Calculated properties

Q: What does r²SCAN+rVV10 give for Ba2GeP2N6 (C222_1, no. 20)?
A: The magnetization M is 0.00 μB per atom.

Task: estimate the DFT (r2SCAN) result for the (010) surface of RbGeF3 (Pna21) (another cut).
Answer: surface energy 0.21 J m⁻²

Task: estimate the DFT (r2SCAN) result for AlIrO4 (I4_1md, no. 109).
Answer: density 8.05 g cm⁻³, signed distance to the hull of all other phases (positive above) -5 meV/atom, cohesive energy 5.56 eV atom⁻¹ and total density of states (TDOS) at E_F 0.19 per eV per atom

Task: estimate the Boltzmann equation in PET-MAD, on a structure that the potential relaxed and DFT didn't result for AgZn2InSn2Te8 (P-4, no. 81) (temperature: 300).
Answer: off-diagonal share of the lattice thermal conductivity at 300 K in an MLIP-based BTE calculation 3.22 %, relative contribution of four-phonon processes to the scattering of heat-carrying modes at 300 K, from the Boltzmann transport equation with a machine-learned potential 11.7 %, phonon MFP at 50% of cumulative κ_L at 300 K from the Boltzmann transport equation with an MLIP 66.5 nm, lattice thermal conductivity κ_a at 300 K (Boltzmann transport, ML potential) 1.86 W/(m K), κ_ph,b (300 K, MLIP + BTE) 1.86 W/(m K) and c-axis phonon thermal conductivity κ_ph at T = 300 K (Boltzmann transport equation, MLFF) 2.23 W/(m K)

Q: What does hybrid DFT (HSE06) give for wolframite-type MgWO4 (P2/c)?
A: The 300 K lattice thermal conductivity (LTC) along a from the Peierls–Boltzmann equation using HSE06 is 6.06 W/(m K), the b-axis lattice thermal conductivity at 300 K (HSE06, phonon BTE) is 4.45 W/(m K), the HSE06 κ_ph(300 K) along the crystallographic c axis from the Peierls–Boltzmann equation is 8.91 W/(m K), the phonon mean free path at which the normalized cumulative κ_L reaches 0.5 (BTE with HSE06, T = 300 K) is 24.0 nm, the isotopically pure mean κ_L at 300 K (HSE06, BTE) is 6.53 W/(m K) and the proportion of heat-carrying phonon scattering due to 4-phonon interactions at 300 K (Peierls-Boltzmann equation, HSE06 hybrid functional) is 4.8 %.

Task: estimate the Meep, on r²SCAN result for La2Pd11Ga3Th4O10 (Cmcm, no. 63) (gap: HSE06, wavelength: 193, period: 100, width: 30, height: 150).
Answer: wire-grid PER at 193 nm 42.8 dB and TM transmittance of the wire-grid polarizer at 193 nm 29 %

Task: estimate the DFT-PBEsol result for a Cs2GeO3(10-10) slab (P6_3, no. 173).
Answer: surface energy 0.14 J m⁻²

Task: estimate the DFT (r2SCAN) result for a MgScS2(10-14) slab (R-3m, no. 166).
Answer: work function Φ 2.52 eV

Task: estimate the Meep, on r²SCAN with the gap of HSE06 result for ordered Mg0.5Zn0.5Te (I-42d, no. 122).
Answer: metalens zone efficiency at 633 nm 67 %

Task: estimate the r²SCAN+rVV10 result for the (100) surface of Pd5GeSb (P4/mmm).
Answer: surface energy 1.56 J m⁻²

Q: What does DFT (r2SCAN) give for Mg2ZrAlB8 (P6/mmm, no. 191)?
A: The electrical resistivity of a square nanowire 8 nm wide at 300 K (r2SCAN, with any SOC correction) is 13.2 uOhm cm, the Drude momentum relaxation time of electrons at 300 K in r2SCAN, with any spin-orbit coupling correction included is 29.0 fs, the phonon-limited resistivity at 77 K from the Ziman formula (r2SCAN, including any spin-orbit correction) is 0.17 uOhm cm, the plasma frequency (r2SCAN, with any SOC correction) is 4.82 eV, the d ln ρ_e-ph/dT at T = 300 K (r2SCAN, SOC-corrected where applicable) is 0.621 % per K and the r2SCAN electrical resistivity anisotropy ratio (max/min, including any SOC correction) is 8.75.

Task: estimate the Boltzmann equation in PET-MAD, on a structure that the potential relaxed and DFT didn't result for ZnGa2O4 (Fd-3m, no. 227) (temperature: 300).
Answer: off-diagonal share of the lattice thermal conductivity at 300 K in an MLIP-based BTE calculation 3.68 %, relative contribution of four-phonon processes to the scattering of heat-carrying modes at 300 K, from the Boltzmann transport equation with a machine-learned potential 3.6 %, phonon MFP at 50% of cumulative κ_L at 300 K from the Boltzmann transport equation with an MLIP 111.3 nm, lattice thermal conductivity κ_a at 300 K (Boltzmann transport, ML potential) 21.17 W/(m K), κ_ph,b (300 K, MLIP + BTE) 21.17 W/(m K) and c-axis phonon thermal conductivity κ_ph at T = 300 K (Boltzmann transport equation, MLFF) 21.17 W/(m K)
Experiment gives it a thermal conductivity of 22.9 W/(m K) (single crystal, 295 K, 2-omega method) and a thermal conductivity of 19.46 W/(m K) (polycrystal, 295 K).

Q: What does DFT (r2SCAN) give for LiNi4O5 (C2/m, no. 12)?
A: The magnetization M is 0.00 μB per atom.

Task: estimate the r²SCAN+rVV10 result for Li2MgSi4Se2S2 (P-3m1, no. 164).
Answer: computed Kane energy parameter of the lowest vertical band-to-band transition 0.40 eV

Task: estimate the DFT (r2SCAN) result for Fe2CoRu (Fm-3m, no. 225).
Answer: E_form -0.07 eV atom⁻¹

Task: estimate the DFT (r2SCAN) result for Li2TaNbO4 (Pmma).
Answer: incompressibility 170 GPa

Q: What does hybrid DFT (HSE06) give for LaAgO2 (P2/c, no. 13)?
A: The computed E_gap is 3.00 eV.

Q: What does r²SCAN+rVV10 with independent particles and HSE06's gap give for Hg2CdSeS2 (Cmc2_1, no. 36)?
A: The difference in optical absorption threshold between polarizations is 0.07 eV, the ion-clamped dielectric constant within the independent-particle approximation (IPA) is 7.70, the maximum theoretical power conversion efficiency (PCE) of a solar absorber layer 500 nm thick is 26.0 % and the absorption coefficient at 589 nm is 9.03 per μm.

Task: estimate the HSEsol result for NaLiSn2Te3 (R3m).
Answer: E_form -0.57 eV atom⁻¹

Q: What does r²SCAN+rVV10 give for Li2Cd3GeTe3SeS2 (P1, no. 1)?
A: The incompressibility is 33 GPa.

Q: What does DFT (r2SCAN) give for MgAgAs (F-43m)?
A: The volume per atom is 20.6 A^3/atom.
When it is measured, the volume is 20.25 Å³/atom (diffraction).

Q: What does DFT (r2SCAN) give for MoOsB3 (P63mc)?
A: The volume per atom is 9.8 A^3/atom.

Q: What does r²SCAN+rVV10 give for Si2P2S (Cmc21)?
A: The E_form is -0.32 eV atom⁻¹.

Task: estimate the DFT (r2SCAN) result for L10 MnPd (P4/mmm, no. 123).
Answer: magnetization M 0.00 μB per atom